Simulation summary

Measurements on Ni2P2O7 (P21/c) find a volume of 10.71 Å³/atom (diffraction). Within r²SCAN+U+rVV10, σ-Ni2P2O7 [No. 14] is found to have a volume of 10.3 Å³ per atom. Within HSEsol, Sr2CuCrO3S [No. 129] is found to have a volume of 14.1 Å³ per atom. YMn2Ge2 [No. 139] was studied in DFT (r2SCAN), where its volume equals 18.1 Å³ per atom. Within DFT (r2SCAN), Fe3Co4Si [No. 123] is found to have a volume of 11.2 Å³ per atom. Within DFT (r2SCAN), SrW2O6 [No. 12] is found to have a volume of 14.0 Å³ per atom. CuMnCl3 [No. 15] was studied in r²SCAN+U, where its volume equals 21.5 Å³ per atom. Within DFT (r2SCAN), Zr6FeGa2 [No. 189] is found to have a volume of 19.9 Å³ per atom. Th5SiSe4 [No. 71] was studied in DFT (r2SCAN), where its volume equals 26.6 Å³ per atom.